DFT results

Formula  Symmetry  Case  measured  Method  Calculated E_g^dir [eV]
Tl2Te3  #9  using the r2SCAN-rVV10 relaxed structure  Tl2Te3 (C2/c): band gap = 0.68 eV  DD-r²SCANH  1.09
LuCd4O(BO3)3  Cm  -  -  HSE06 hybrid DFT  3.85
cubic perovskite CsSnCl3  -  using the r2SCAN-rVV10 relaxed structure  band gap = 2.83 eV (cubic perovskite, powder, 300 K, UV-visible diffuse reflectance)  B3LYP  1.62
CdGeP2 chalcopyrite  -  -  band gap = 1.8 eV  BLYP  0.14
galena (PbS)  -  using the r2SCAN-rVV10 relaxed structure  smallest direct gap = 0.41 eV (rocksalt, 300 K)  HISS  0.97
marcasite RuP2  -  geometry: r2SCAN  -  an optimally tuned hybrid with spin-orbit coupling  1.34
GdCd4O(BO3)3  Cm  -  -  DFT-LDA  2.33
Ag2CrO4  Pnma  on the r2SCAN structure  -  DD-RSH-CAM with spin-orbit coupling  3.41
antifluorite Na2Te  -  using the r2SCAN-rVV10 relaxed structure  -  HSE06 with spin-orbit coupling  2.67
defect chalcopyrite ZnGa2Se4  I-4  on the r2SCAN structure  band gap = 2.2 eV (defect chalcopyrite, 298 K, approximate)  r²SCANh  2.60
spinel CoCr2O4  #227  -  band gap = 2.5 eV (single crystal, 10 K, optical conductivity onset from reflectivity)  AM05  0.12
CsCdAuS2  #67  using the r2SCAN-rVV10 relaxed structure  -  CAM-B3LYP  6.03
cubic SrTiO3  Pm-3m  -  smallest direct gap = 3.77 eV (cubic perovskite, single crystal, 300 K, spectroscopic ellipsometry)  HSE06+D3  3.78
rhombohedral CsGeBr3  R3m  -  -  HSE06 hybrid DFT  2.23
cubic perovskite CsCaCl3  -  using the r2SCAN-rVV10 relaxed structure  -  PBEsol-1/2  7.85
columbite CaNb2O6  -  geometry: r2SCAN  -  HSE06 with spin-orbit coupling  5.42